manganese aluminum boride MAB phase, Pd_Al center, 1 in 5 by PET-OMat-S (machine-learned potential) → ΔE_sub 0.8 eV
CaMo6Te6 [P-6], neutral Ca-on-Mo antisite (site 1 of 2), 26-atom cell by PBE0 → calculated widest band gap in the vicinity of the Fermi level 1.546 eV, calculated ε(lowest unoccupied) − ε(highest occupied) 1.546 eV
triclinic Ti8Ta2Rh [P-1, No. 2], Mn_Ti center (next to 1 Rh, 1 Ta and 9 Ti), 1 in 24 by DFT (PBEsol) → density of electronic states g(E) within roughly 0.4 eV on either side of the Fermi level 1.325 states/eV per atom
(010)-oriented monoclinic Pb4Cd2S3Se3 surface [C2/m, No. 12], 6.2 Å film by hybrid DFT (HSE06) → calculated minimum direct band gap 0.414 eV
hexagonal Sc2NS [P63/mmc, No. 194] by DFT (PBEsol) → density of electronic states g(E) within roughly 0.2 eV on either side of the Fermi level 0.392 states/eV per atom, G_VRH 110.4 GPa, Young's modulus (Voigt–Reuss–Hill average) 266.4 GPa, elastic constant C11 283.2 GPa, elastic constant C12 79.22 GPa, elastic constant C13 83.92 GPa
monoclinic IrRhCo10Ni2 [Pm, No. 6] by DFT (PBEsol) → total magnetic moment per atom 1.3 μ_B/atom
Fe12CoGe3 [Pm-3m], Si substituting for Ge, 1 in 6 by PBEsol+DMFT → long-time d-shell moment in the paramagnet (maximum over sites) 2.253 Bohr magnetons, max. instantaneous d moment 2.557 Bohr magnetons
monoclinic Co4IrAl5 [C2/m, No. 12] by DFT (r2SCAN) → calculated bandgap energy 0.0 eV
hexagonal RuRh3 [P63/mmc, No. 194] by PET-OMat-S (machine-learned potential) → V/N 14 Å³ per atom
tetragonal InAs (indium arsenide) [P42/mnm, No. 136], (001) slab, 6.5 Å film by PBEsol+D3(BJ) → EA 4.6 eV [lab value: InAs (F-43m): electron affinity = 4.9 eV (300 K)]
ScPd12Sn3 [P4/mmm], neutral Sn vacancy (site 1 of 2), 32-atom cell, from the pure elements by r²SCAN-L (remark: doubtful: it includes the strain energy of another functional's geometry) → E_form 3.0 eV
hexagonal Al3AsSb2 [P63mc, No. 186] by DFT (r2SCAN) → formation energy -0.3 eV per atom
rhombohedral Ta4Nb3 [R-3m, No. 166] by hybrid DFT (HSE06) → density of electronic states g(E) within roughly 0.2 eV on either side of the Fermi level 1.127 states/eV per atom
orthorhombic Li3ClI2 [Imm2, No. 44] by vdW-DF-cx → calculated bandgap energy 4.2 eV
monoclinic Sn2ZrF8 [C2/m, No. 12], 2D sheet, 2 layers by HISS → calculated minimum direct band gap 5.970 eV
(11-20)-oriented rhombohedral In3AlN4 surface [R-3m, No. 166], 8.0 Å film by hybrid DFT (HSE06) → ionization potential (IP) 4.9 eV
monoclinic Zr4Pt4SiGe3 [Pm, No. 6] by MGGAC (remark: doubtful: the average over energy may be far from the value at the Fermi level itself, and can even change the other way) → density of electronic states g(E) within roughly 0.4 eV on either side of the Fermi level 0.236 states/eV per atom
monoclinic Sc2Bi2Se4TeS [C2/m, No. 12] by r²SCAN+rVV10 → average electron effective mass 0.58 m_e
(001)-oriented monoclinic Sr3Au2Sn2 surface [C2/m, No. 12], 7.6 Å film by r²SCAN+D3(BJ)-ATM → density of electronic states g(E) within roughly 0.2 eV on either side of the Fermi level 0.882 states/eV per atom
Nb2VW [Fm-3m] by hybrid DFT (HSE06) (remark: doubtful: it includes the strain energy of another functional's geometry) → formation energy 0.0 eV per atom
rhombohedral NiFe [R3m, No. 160], Co_Ni center (site 1 of 4), 6.25% Co by DFT (r2SCAN) → density of electronic states g(E) within roughly 0.4 eV on either side of the Fermi level 0.847 states/eV per atom, spin polarisation in the vicinity of the Fermi level -67.01 %, total spin magnetic moment of the cell 57.4 Bohr magnetons, max. atomic spin moment ms 2.923 Bohr magnetons
tetragonal Ba3Ni2O6 [I4/mmm, No. 139] by PBEsol+SOC → total magnetic moment per atom 0.2 μ_B/atom
hexagonal HfTa2Nb3N6 [P-6m2, No. 187], C_i^{0} center, 48-atom cell by hybrid DFT (HSE06) → density of electronic states g(E) within roughly 0.4 eV on either side of the Fermi level 0.162 states/eV per atom
orthorhombic Ga5AlSb6 [Pmm2, No. 25], H_i^{0} center, 24-atom cell, from the pure elements by PBEsol+D3(BJ) (remark: doubtful: it includes the strain energy of another functional's geometry) → E_form 1.2 eV
tetragonal KFeFCl2 [P4/mmm, No. 123] by hybrid DFT (HSE06) → calculated ε(lowest unoccupied) − ε(highest occupied) 4.125 eV, max. atomic spin moment ms 3.506 Bohr magnetons
(101)-oriented tetragonal Nb2Co surface [I4/mcm, No. 140], 5.7 Å film by r²SCAN+rVV10 → surface energy 3.0 J m⁻²
tetragonal In8Al [I4/mmm, No. 139] by r²SCAN+D4+SOC (remark: doubtful) → density of electronic states g(E) within roughly 0.2 eV on either side of the Fermi level 0.400 states/eV per atom
Bi2S3 [R-3c], (0001) surface, 12.4 Å film by r²SCAN+D4 → ionization potential (IP) 4.9 eV
IrIn3 [Pnma] by DFT (PBEsol) → a-axis length 7.452 Å, b-axis length 8.308 Å, c 5.304 Å, mass per unit volume 10.86 g/cm³, average nearest-neighbour interatomic distance 2.743 Å, shortest interatomic distance d_min 2.741 Å [lab value: a = 7.456, b = 8.314, c = 5.313 Å (single crystal, 295 K, single-crystal X-ray diffraction, on the paper's own axes)]
Mg2VO3 [Immm], N substituting for O (site 2 of 2), 1 in 18 by hybrid DFT (HSE06) (remark: doubtful) → total spin magnetic moment of the cell 0.000 Bohr magnetons, max. atomic spin moment ms 2.346 Bohr magnetons
stannite copper cadmium germanium selenide [I-42m, No. 121], P_Se center, 1 in 16 by hybrid DFT (HSE06) (remark: doubtful: it includes the strain energy of another functional's geometry) → ΔE_sub 1.5 eV
(10-10)-oriented hexagonal Ta2Ni3Al surface [P63/mmc, No. 194], 8.4 Å film by DFT (LDA) (remark: doubtful: it includes the strain energy of another functional's geometry) → surface energy 3.3 J m⁻²